Calculated properties

* Ni₂FeMo (#47), +3% biaxial strain in the (001) plane: MACE-MPA-0 (machine-learned potential) volume 13 Å³/atom
* TaWMo (Fmm2), -0.8% biaxial strain in the (001) plane: PET-OMat-S (machine-learned potential) volume 17 Å³/atom
* TaLiO₃ (#127): MACE-MPA-0 (machine-learned potential) volume 12 Å³/atom; vs expt.: TaLiO3 (R3c): volume 10.57 Å³/atom (293 K, diffraction)
* delta-TiH2 (Fm-3m), +2.4% uniaxial strain along [111]: r2SCAN meta-GGA volume 7 Å³/atom; vs expt.: unstrained TiH2 (Fm-3m): volume 7.42 Å³/atom (diffraction)
* ferroelectric orthorhombic HfO₂, +1.6% uniaxial strain along [010]: PET-MAD-S 1.6+D3(BJ) (machine-learned potential) volume 11 Å³/atom; vs expt.: unstrained HfO2 (P21/c): volume 11.53 Å³/atom (diffraction)
* TiSi (#65): DFT (PBEsol) volume 14 Å³/atom
* AlNaK₂As₂ (#72): PET-MAD-S 1.6+D3(BJ) (machine-learned potential) volume 26 Å³/atom
* CoFeP (#38): DFT (PBE) volume 11 Å³/atom